{"compound": "Cu2HgSiSe4", "space_group": "I-42m, #121", "system": "under biaxial strain of -1.5% in the (001) plane", "method": "PET-OMAD-S (machine-learned potential)", "lowest Γ-point phonon frequency excluding acoustic modes (imaginary reported as negative) [1/cm]": 35.87}
{"compound": "calcium metagermanate perovskite", "space_group": "Pnma, #62", "system": "(100) in-plane biaxial strain of -2.25%, no out-of-plane cell relaxation", "method": "DFT (r2SCAN)", "remark": "without LO-TO splitting", "highest Γ-point phonon frequency [1/cm]": 853}
{"compound": "CdHg2Zn2Se5", "space_group": "Imm2", "method": "mBEEF", "remark": "doubtful: it includes the strain energy of another functional's geometry", "E_form [eV atom⁻¹]": -0.50}
{"compound": "Ge2N2O", "space_group": "Cmc21, #36", "method": "hybrid DFT (HSE06)", "volume per atom [Å³ per atom]": 13.9, "measured": "volume = 13.68 Å³/atom (diffraction)"}
{"compound": "ScPd5Si", "space_group": "P4/mmm, #123", "method": "DFT (PBEsol)", "remark": "without LO-TO splitting", "highest Γ-point phonon frequency [1/cm]": 357}
{"compound": "CrCl3", "space_group": "R-3c", "system": "on the lattice of MoCl3", "method": "DFT (r2SCAN)", "mean nearest-neighbour distance [angstrom]": 2.400, "average Cr-site bond length (6 nearest neighbors) [angstrom]": 2.400}
{"compound": "CrAu2Pd", "space_group": "P4/mmm, #123", "method": "DFT (r2SCAN)", "net magnetic moment μ [μ_B/atom]": 1.06}
{"compound": "TiPdPtGa", "space_group": "F-43m", "method": "HSE12s", "volume per atom [Å³ per atom]": 15.0}
{"compound": "Pt5Au", "space_group": "P4/mmm, #123", "system": "under 10 GPa", "method": "EAM (force field)", "remark": "without LO-TO splitting", "highest Γ-point phonon frequency [1/cm]": 167}
{"compound": "MgZn2S3", "space_group": "P63mc, #186", "method": "optB88-vdW", "remark": "doubtful: it includes the strain energy of another functional's geometry", "E_form [eV atom⁻¹]": -1.18}
{"compound": "SrAl2", "space_group": "P6/mmm, #191", "method": "DFT (PBEsol)", "remark": "without LO-TO splitting", "highest Γ-point phonon frequency [1/cm]": 337}
{"compound": "Mg3HgS4", "space_group": "Cmmm", "system": "+1.8% shear strain between [100] and [010]", "method": "HISS", "theoretical electronic band gap [eV]": 1.59}